Simulation summary

formula  symmetry  theory  remark  result  observed
Sr₂MnMoO₆  R3̄  r2SCAN+U  -  volume 13 Å³ per atom  Sr2MnMoO6 (P21/c): volume 12.81 Å³/atom (diffraction)
LaPdZn  P6̄2m  r²SCAN  -  shear modulus 25 GPa; Young's modulus 68 GPa  -
KMn₂P₂  Pnma  r²SCAN  -  formation energy -0.5 eV per atom  -
monoclinic thallium thiogallate  -  HSEsol  -  computed band gap 2.2 eV  band gap 2.46 eV (monoclinic layered, 300 K)
Sr(N3)2  Fddd  r²SCAN  -  formation energy -0.2 eV per atom  formation enthalpy 1.7 kcal/mol
Ti₃O  Cmmm  r²SCAN  -  formation energy -1.5 eV per atom  -
CrVO(PO₄)  C2/c  r2SCAN+U  -  largest atomic moment 2.36 μB; magnetisation 0.00 T; lead of parallel spins over the best other order -175 meV per magnetic atom  -
HgSeS₂  C2  r2SCAN+rVV10  -  formation energy -0.1 eV per atom  -
V₅C₄P  P6̄m2  PBE  -  formation energy -0.5 eV per atom  -
CsTlSn₂Se₆  P1  HSEsol  -  computed band gap 2.0 eV  -
Cs₂KGdI₆  P2₁/c  PBE  -  volume 52 Å³ per atom  -
zinc telluride  P4₂/mnm  r2SCAN+rVV10  -  computed band gap 1.9 eV  ZnTe (phase not stated): band gap 2.26 eV (300 K, direct; zincblende and wurtzite not distinguished)
Ba₂EuBiO₆  Fm3̄m  r2SCAN+rVV10  the magnetic order is undecided  magnetic moment 0.0 μB per atom  -
PbMgF6  Fm-3m  r²SCAN  -  magnetic moment 0.0 μB per atom  -
Tl4TeO5  I4/m  r2SCAN+rVV10  -  volume 18 Å³ per atom  -
MoMnB₂  Pmc2₁  r²SCAN  -  largest atomic moment 2.67 μB; magnetisation 0.80 T; size of the spin polarisation at Fermi level 3 %; lead of parallel spins over the best other order 31.8 meV per magnetic atom  -
beta-dipotassium ditelluride  -  r2SCAN+rVV10  -  formation energy -1.0 eV per atom  -
KAgCrO₄  P3̄m1  r2SCAN+U  -  magnetic moment 0.0 μB per atom  -
Ir₃Be₅  Cmmm  PBE  -  volume 10 Å³ per atom  -
LaCr₃O₆  R3̄  r2SCAN+U  -  formation energy -2.7 eV per atom  -
Ba₂Lu₆S₁₁  C2/m  r2SCAN+rVV10  -  density 6.06 g/cm³; cohesive energy 5.86 eV/atom  -
Na₂CoS₂  Ibam  r2SCAN+rVV10  -  formation energy -1.0 eV per atom  -
CaGdAgF₆  P6̄  r²SCAN  -  volume 13 Å³ per atom  -
LiBeP  P4/nmm  r2SCAN+rVV10  -  density 2.01 g/cm³; energy above competing phases -127 meV/atom; cohesive energy 3.68 eV/atom  density 1.98 g/cm³ (anti-PbFCl type)